a free-standing (111) film of 3 cation layers cut from monoclinic (P21/c) Hf0.5Zr0.5O2, Hf and Zr in alternate planes, bare / r2SCAN+rVV10 (remark: not checked against measurements) / out-of-plane distance between metal-ion layers 1 and 2, numbered from each free surface and averaged over the two 2.817 Å
bond cleavage in BH3* to yield BH2* and H* on Rh(111) with an acetylacetonate adlayer of 1.3 ligands nm⁻², 1.57 nm² cell, acac: acetylacetonate / optB88-vdW//rev-vdW-DF2 (remark: the same calculation in rev-vdW-DF2 missed its lab check on clean surfaces' barriers; a bond is so stretched that an adsorbate may be little more than its pieces) / activation barrier for the back reaction starting from separately adsorbed products 0.20 eV
reaction of H3PO4 with SiH2(OSiH3)2 in water to give P(O)(OH)2(OSiH2OSiH3) and SiH3(OH), undissociated molecules at 1 mol/L in pure water, no explicit solvent / PBE0-D3(BJ)/SMD//B3LYP-D4 (remark: checked against only a few measurements) / Gibbs free energy change for the reaction at 25 °C 11.1 kJ mol⁻¹
vapor-phase Ag(PH3) splitting into one silver atom and PH3 / CCSD(T)//ωB97X-D3(BJ) (remark: not checked against measurements) / bond cleavage energy at 0 K 0.18 eV
H2O adsorbed on α-Al2O3(1-102) fluorinated to 8.2 terminal (μ1) F and 8.2 bridging F per nm², coverage 0.82 per nm², intact / r2SCAN+rVV10 (remark: not checked against measurements; the surface is metastable, as it has a lower form; a bond of the surface opens) / E_ads (negative for stable adsorption) -1.96 eV
isolated ZrO2(111) slab of 3 cation planes built from the cubic P-43m phase, bare, held to its symmetry / one-shot HSE06 on r2SCAN+rVV10 orbitals and geometries (remark: not checked against measurements; keeps its phase only while its symmetry is held) / surface formation energy (mean of both faces) 1.09 J m-2 / energy with respect to the bulk monoclinic (P21/c) phase 636.4 meV per cation
ZrI3 in P63/mcm / rev-vdW-DF2 (remark: has imaginary modes) / volume per atom 38.4 A^3/atom; vs lab value: volume = 37.78 Å³/atom (diffraction)
non-crystalline AlOF, ligand transfer F* + SiCl4 → Cl* + SiFCl3, which hands Cl to a top Al atom (originally bonded to 4 F and 2 O), 1.39 nm² cell / transition-state theory on rev-vdW-DF2//r2SCAN+rVV10 (remark: r2SCAN+rVV10 missed its lab check on barriers; a lower path may exist; one site of one small amorphous model; the starting site has a lower form) / log10 of the rate in s⁻¹ at which a free site reacts over the barrier with the gas at 1 Torr, 150 °C -9.5 / log10 of the rate in s⁻¹ at which a free site reacts over the barrier with the gas at 1 Torr, 250 °C -7.6 / log10 of the rate in s⁻¹ at which a free site reacts over the barrier with the gas at 1 Torr, 350 °C -6.2 / lg(k/s⁻¹) at 150 °C, reactant already adsorbed -2.8 / lg(k/s⁻¹) at 250 °C, reactant already adsorbed -0.1 / lg(k/s⁻¹) at 350 °C, reactant already adsorbed 1.8
c-silicon, Ge-Zn pair (Ge_Si–Zn_Si), charge +1, spin 3/2, about C3v symmetry, nucleus: Si with 4 Si at 2.36 Å, 5.95 Å from the atom with the most spin, mean of 6 alike / DD-PBE0 on HSE06 geometries (remark: the ground state is unsure; probably depends on the cell's size; sensitive to the k-mesh) / atomic spin population (Voronoi partitioning) 0.031 electrons
bare CoSi2(111), ending in a Si-Co-Si trilayer, Cl atom (bonded to Si and Co of the surface; one of 2 alike) of reacted SiCl4 (split into Cl2Si (on Co) and 2 × Cl (on Co and Si)), coverage 0.91 per nm² / PBEsol ΔSCF on r2SCAN+rVV10 geometries (remark: its lab check passed, but had no case like this; other products may be lower) / Cl 2p3/2 XPS peak position on a Fermi-referenced binding-energy scale calibrated with one measured line 198.83 eV
amorphous SiO2 surface at a coverage of 4.1 Si-CH3 groups per nm², surface O atom (bonded to Si, and to Si of the adsorbate; 2.3 Å below the adsorbate-free surface's top heavy atom) beside reacted SiCl4 (split into Cl3Si (on O) and Cl (on Si)), coverage 0.69 per nm² / PBEsol ΔSCF on r2SCAN+rVV10 geometries (remark: its lab check passed, but had no case like this; one small patch, and a learned potential made the glass; other products may be lower) / O 1s binding energy (referenced to the vacuum level of the adsorbate-free surface, calibrated to one measured line) 537.58 eV / ΔBE(O 1s) vs. the substrate peak 0.28 eV
polar AbA BcB configuration of parallel bilayer MoSe2, under a vertical pressure of 0.5 GPa, sites lettered from the bottom, anions in capitals / HSE06 on r2SCAN+rVV10 geometries (remark: not checked against measurements) / calculated bandgap energy 1.70 eV
single Ni atom on suspended single-layer 1H-NbS2 with one V_S in the top face, at the transition state for passing through / rev-vdW-DF2 / sheet deformation energy 2.63 eV
gas-phase reaction TaF3Cl2 → TaF3Cl + Cl / a collision-limit estimate on ωB97M(2)//PBE0-D3(BJ) (remark: not checked against measurements) / upper bound on log10(k∞/s⁻¹) at 200 °C -27.1 / upper bound on log10(k∞/s⁻¹) at 300 °C -19.3 / upper bound on log10(k∞/s⁻¹) at 400 °C -13.8
ZrB2 in P6/mmm, AlB2-type structure, in shear on (11-20) along [0001], other stresses relaxed / DFT (PBEsol) (remark: past the first instability in r2SCAN) / shear stress (true) at 24.5% applied shear strain 49.3 GPa / shear stress (true) at 28% applied shear strain 51.0 GPa / shear stress (true) at 29.7% applied shear strain 51.2 GPa / shear stress (true) at 31.5% applied shear strain 51.0 GPa / shear stress (true) at 35% applied shear strain 49.3 GPa
aqueous oxidation of the Si-Sb bond of SiH2(OH)-SbH2 (a cluster model of antimony-doped silicon) by HO2⁻, 3 further explicit waters, etchant at 1 mol/L, multistep oxidation / ωB97M-V/SMD//B3LYP-D4 (remark: this method missed its lab check) / reactant complex (RC) electronic energy relative to infinitely separated reactants -65.6 kJ mol⁻¹ / electronic energy change from the separated reactants to the first transition state (forming the Si-O bond) -38.7 kJ mol⁻¹ / E_elec rel. to isolated reactants (INT, adduct) -73.9 kJ mol⁻¹ / electronic energy of the second transition state relative to the separated reactants (Sb-O forms, Si-Sb breaks and O-O breaks) -45.3 kJ/mol / electronic energy ΔE of the product complex referenced to the free reactants -485.2 kJ mol⁻¹
amorphous indium-zinc oxide (1:3 In:Zn), O atom (bonded to 4 Zn; 3.51 Å from the defect) at interstitial H (charge -1; as H on metal; nearest metals Zn at 1.7 Å, Zn at 1.7 Å, Zn at 2.6 Å, Zn at 2.6 Å and Zn at 2.7 Å) / DFT (r2SCAN) (remark: such values missed their lab check; a learned potential made the glass; usually not the lowest form at this charge) / nuclear quadrupole coupling constant C_Q of ¹⁷O -2.71 MHz / ηQ 0.74
wurtzite aluminum nitride in P6_3mc, No. 186, O-for-N substitution (O_N), charge +1, no free-carrier scattering, averaged over directions / r2SCAN + T-matrix and Boltzmann transport (remark: this method missed its lab check on dopants that give free carriers; the defect's scattering is probably a little low) / critical defect density nc for a 10% loss of lattice thermal conductivity (LTC) at 300 K 6.8e+19 per cm³
the reaction CH3CH2OH* → CH3CH2O* + H* on Ru(0001) precovered with 1.3 PhEt per nm², 1.59 nm² cell, PhEt: ethylbenzene / optB88-vdW//rev-vdW-DF2 (remark: not checked against measurements) / energy change of the surface reaction, each species adsorbed on its own -0.62 eV
(Al, Sb) co-doped anatase TiO2 (4 Al_Ti + 4 Sb_Ti in 8 f.u.), lowest arrangement found, stress-free / r2SCAN+rVV10 (remark: this method missed its lab check; these methods wrongly put other TiO2 phases below rutile) / total energy referenced to the rutile polymorph 249.3 meV per formula unit
exchange reaction As(OH)2(OAs(OH)2) + H3PO4 → P(O)(OH)2(OAs(OH)2) + As(OH)3 in aqueous medium, undissociated molecules at 1 mol/L in pure water, no explicit solvent / r2SCAN-D4/SMD//B3LYP-D4 (remark: checked against only a few measurements) / Gibbs free energy change for the reaction at 25 °C -15.7 kJ mol⁻¹
rs-MgO (16-f.u. supercell, 4 Mg replaced with Be), one quasi-random cell, (111) film at 0% biaxial strain, space group P1, pseudocubic axes a ≤ b ≤ c / r2SCAN+rVV10 (remark: not checked against measurements; for one orientation of the dopants) / length of lattice vector a 4.143 Å / b-axis length 4.151 Å / length of lattice vector c 4.178 Å / V/f.u. 17.94 Å³ / max(abs(α − 90°), abs(β − 90°), abs(γ − 90°)) 1.5 degrees
bilayer of H-MoSTe (S-Mo-Te from the bottom) on WSe2 midway between AbA BaB and AbA CbC stacking, sites lettered from the bottom, anions in capitals, strained to a common lattice / HSE06-D3(BJ) on r2SCAN+rVV10 geometries (remark: not checked against measurements) / dipole potential step (upper vacuum relative to lower vacuum) 1510.5 mV
interstitial H near the interface of amorphous HfO2 on amorphous Al2O3, 1.4 Å into the amorphous Al2O3 from interface 2, bonded to 1 O at charge +1, bonded to 2 Hf at charge -1 / TASK (remark: one site in one model; a metastable level in HSE06; the H stays a proton, with its electrons on the stack's own atoms; the same calculation in HSE06 missed its lab check) / Et − Ev (+1/0), a-HfO2 4.43 eV